Calculated properties

ZrSnSe4 (space group P-3m1, trigonal) / HSE06@PBE / calculated min. direct gap: 1.656 eV
NaZn2Ge2 (space group I4/mmm, tetragonal), ε_[001] = -2%, uniaxial / MACE-MPA-0 (machine-learned potential) (remark: without LO-TO splitting) / highest optical phonon frequency at Γ: 233 cm⁻¹
Ni6GeSi (space group P4/mmm, tetragonal) / PET-OMAD-S (machine-learned potential) / cell volume per atom: 10.6 Å3/atom
Mg3CdZn4O8 (space group Pm, monoclinic) / PW91 / effective mass of electrons: 0.22 m₀
GeSi3 (space group P3m1, trigonal), (10-10)-plane biaxial strain: +2%, cell clamped out of plane / PBE / calculated min. direct gap: 0.491 eV
InAlS3 (space group Cm, monoclinic), ε_[010] = -2%, uniaxial / LDA (remark: doubtful) / hole effective mass (harmonic mean over directions): 0.576 m₀
1T-SnSe2, ε_[1-100] = -2.25%, uniaxial / LDA (remark: without LO-TO splitting) / highest optical phonon frequency at Γ: 250 cm⁻¹
hexagonal Ni2P / PBE / calculated energy gap: 0.00 eV; vs observed: band gap 0 eV (metallic, no gap)
TaWMo2Se8 (space group Cm, monoclinic), ε_[001] = +1.5%, uniaxial / PBE+D3(BJ) / lattice parameter a: 25.86 angstrom / b: 3.308 angstrom / cell length c: 5.840 angstrom / mass density: 8.109 g/cc / mean nearest-neighbor separation: 2.544 angstrom / min. Mo–1NN distance: 2.537 angstrom
Zr4WC5 (space group R-3m, rhombohedral), -1% equibiaxial strain in (0001) / PET-OMAD-S (machine-learned potential) / cell volume per atom: 11.9 Å3/atom
MgAl2ZrO6 (space group P4/mmm, tetragonal) / PBEsol / VRH shear modulus G: 121.7 GPa / polycrystalline Young's modulus (Hill): 306.0 GPa / elastic stiffness coefficient c11: 417.0 GPa / elastic stiffness coefficient c12: 105.3 GPa / elastic stiffness coefficient c13: 117.3 GPa
trigonal In2S3 (space group P-3m1, trigonal) / LDA / VRH shear modulus G: 21.50 GPa / polycrystalline Young's modulus (Hill): 55.15 GPa / elastic stiffness coefficient c11: 124.0 GPa / elastic stiffness coefficient c12: 42.56 GPa / elastic stiffness coefficient c13: 18.30 GPa
TiMo (space group Cmmm, orthorhombic), -1% equibiaxial strain in (001) / PET-OMat-S (machine-learned potential) / cell volume per atom: 15.8 Å3/atom
B1 TaC / WC / cell volume per atom: 11.0 Å3/atom; vs observed: volume 11.04 Å³/atom (diffraction)
MoSeTe (space group P-6m2, hexagonal), (0001)-plane biaxial strain: -2.25%, cell clamped out of plane / PBE+D3(BJ) / average in-plane normal stress (+ tensile, − compressive): -4.903 GPa
ZrTiO4 (space group Pnc2, orthorhombic) / WC / effective mass of electrons: 2.55 m₀
rutile MgF2 (space group P42/mnm) / RPBE (remark: without LO-TO splitting) / highest optical phonon frequency at Γ: 471 cm⁻¹; vs observed: highest zone-centre phonon 511.2 cm⁻¹ (rutile, single crystal, 300 K, Raman spectroscopy)
HfGe2Si3N8 (space group C2), -2% biaxial strain in the (001) plane / PBEsol / strain energy: 11.01 meV per atom / average in-plane normal stress (+ tensile, − compressive): -8.225 GPa
AlBAs2 (space group P3m1, trigonal) / rVV10 / formation energy from the elements: 0.25 eV/atom
Ti3Al3C5 (space group P63/mmc) / PET-OMAD-S (machine-learned potential) / bulk modulus B: 205 GPa
InAl2PAs2 (space group Imm2) / LDA / effective mass of electrons: 0.08 m₀
MnNiAs2S6 (space group C2, monoclinic) / LDA / maximum spin magnetic moment on a single atom: 1.337 μ_B
tetragonal zircon BiVO4 (space group I41/amd), -1.2% biaxial strain in the (001) plane / MACE-MPA-0 (machine-learned potential) / cell volume per atom: 14.6 Å3/atom; vs observed: unstrained BiVO4 (I41/amd): volume 14.63 Å³/atom (diffraction)
MoCrNi2 (space group P4/mmm, tetragonal), -2.4% equibiaxial strain in (001) / PBE (remark: doubtful) / mean Fermi velocity ⟨v_F⟩: 2.827 10⁵ m/s / strain energy: 17.20 meV per atom / average in-plane normal stress (+ tensile, − compressive): -9.913 GPa